Computed values

We ran SCAN on hcp Co (space group P63/mmc) and found that its net moment is 1.72 μB per atom. In the lab, it shows a saturation moment per atom of 1.72 μB (single crystal, Magnetization curves down to 2.4 K).